Calculated properties

Formula & Symmetry & System & expt. & Method & Remark & Mean atomic volume [Å³ per atom] \\
\hline
LiCuBi2O2S2 & P-4m2, tetragonal & - & - & LDA & - & 16 \\
Ti6C5O & C2/m, monoclinic & - & - & SevenNet-0 (machine-learned potential) & - & 10 \\
In4Ga4Se7Te & P3m1, trigonal & - & - & rev-vdW-DF2 & - & 28 \\
trifluorophosphine & Ama2, orthorhombic & - & - & rev-vdW-DF2 & doubtful: two programs disagree under rev-vdW-DF2 & 17 \\
MnFe8Pt3 & P2/m, monoclinic & - & - & r2SCAN & not the ground state; doubtful: it relaxed to a cell whose proportions differ from the given one's by over 8% & 13 \\
SrHOF & P6_3mc, hexagonal & - & - & HSE06 & - & 14 \\
SnReS4 & C2/m & at 6 GPa & - & rVV10 & - & 19 \\
MoCo3Si4 & R3 & - & - & PBEsol & - & 12 \\
Os4Pd5 & I4/mmm, tetragonal & - & - & PBEsol & - & 14 \\
Ba3Sr3Ir3Al2Ga & Cm, monoclinic & ε_[010] = -1.6%, uniaxial & - & r2SCAN & - & 35 \\
PbCd4S5 & I4/mmm, tetragonal & - & - & r2SCAN & - & 22 \\
TaIr7 & Fm-3m, cubic & - & - & PBEsol & - & 14 \\
Rb2Al2Se3S & P1, triclinic & - & - & PBEsol & - & 30 \\
C3Si & Pmma & +4.5% biaxial strain in the (001) plane & - & SevenNet-l3i5 (machine-learned potential) & doubtful: it relaxed to a cell whose proportions differ from the given one's by over 8% & 8 \\
LaPt & P6_3/mmc, hexagonal & - & - & PBEsol & - & 26 \\
C40 chromium disilicide & - & - & volume = 12.02 Å³/atom (diffraction) & PBEsol & - & 12 \\